Crystal	Symmetry	Case	Theory	Remark	Result	observed
TiTaO4	Cmmm	-	LDA	-	net spin moment 0.00 Bohr magnetons per atom	-
ZrGeO4	I41/a	(001) surface, 5.3 Å film	BLYP	-	VBM depth below vacuum 7.26 eV	-
Al2CuCo	Cmme	-	LDA	-	theoretical band gap E_g 0.00 eV	-
Co3PtGeSi3	R3	-	MACE-MPA-0 (machine-learned potential)	-	bulk modulus B_0 208 GPa	-
InGaN2	P3m1	-	r2SCAN	-	C44 62.80 GPa; VRH Poisson's ratio 0.298; longitudinal acoustic velocity (polycrystalline average) 6.292 km s⁻¹; isotropic aggregate V_S 3.374 km s⁻¹; θ_D from elastic constants 471.7 K	-
CoIn2Na3O6	C2/m	(010) face, 9.4 Å film	r2SCAN	-	mean nearest-neighbour distance 2.083 Å; geometric slab thickness excluding atomic radii 7.763 Å; shortest nearest-neighbor distance 1.938 Å	-
KBe2BO3F2	R32	-	HSE06@PBE	-	theoretical maximum gap around the Fermi energy 8.024 eV; theoretical electronic gap between occupied and empty levels 8.024 eV	optical gap 8.43 eV (UV absorption edge)
MoW7	P-4m2	-	revPBE	-	electronic density of states near the Fermi level (within about 0.4 eV) 0.474 states/eV per atom	-
GaIn2PAs2	P-4m2	neutral O(i) center, 24-atom cell, from the pure elements	LAK	doubtful: it includes the strain energy of another functional's geometry	E_form -1.66 eV	-
tetragonal thallium indium ditelluride	I4/mcm	-	PBEsol	-	mean atomic volume 31.2 Å³ per atom	volume 32.28 Å³/atom (diffraction)
InKP2S7	C2	-	PBE	-	theoretical maximum gap around the Fermi energy 1.993 eV; theoretical electronic gap between occupied and empty levels 1.993 eV	-
VOCl (vanadium(III) oxychloride)	Pmmn	-	r2SCAN	-	maximum site-projected spin moment 1.859 Bohr magnetons	ordered moment 1.48 μB (orthorhombic, for V, 4 K)